Sc₆BCSn₂ [Fm3̄m] by rMS-RPBEl -> volume 19.7 Å³ per atom
D022 vanadium trialuminide, -0.5% biaxial strain in the (110) plane by AM05 -> volume 14.3 Å³ per atom
ordered Zr₀.₅Ti₀.₅TaGe [I4mm] by DFT-HSE06 -> volume 17.8 Å³ per atom
Ta₂CN [P3m1] by DFT-HSE06 -> volume 13.4 Å³ per atom
wurtzite ZnSe [P63mc] by DFT-r2SCAN -> volume 22.8 Å³ per atom [experiment: volume 22.39 Å³/atom (diffraction)]
HfTiRuPtSb₂ [Cc], +2.4% uniaxial strain along [010] by PET-MAD-S 1.6 (machine-learned potential) -> volume 20.4 Å³ per atom
BClBrI [P2₁/m] by HSE06+D3 -> volume 36.6 Å³ per atom
PNbO₄ [Cmcm] by DFT-r2SCAN -> volume 16.3 Å³ per atom